Computed values

When TiSe2 (P-3m1) is measured, the C11 is 120 GPa (trigonal, single crystal, inelastic neutron scattering) and the C12 is 42 GPa. According to rev-vdW-DF2, 1T-TiSe2 in P-3m1, trigonal has a N(E) within ~0.2 eV of EF of 0.313 states/eV per atom, a mean carrier speed at the Fermi energy of 3.843 10⁵ m/s, a GH of 27.38 GPa, a modulus of elasticity (Hill average) of 66.78 GPa, a C11 of 112.7 GPa and a C12 of 25.44 GPa.

According to DFT-PBE, a two-dimensional structure of GaSe (-3% in-plane uniaxial strain perpendicular to the shortest lattice vector) has an E_vac − E_CBM of 3.81 eV.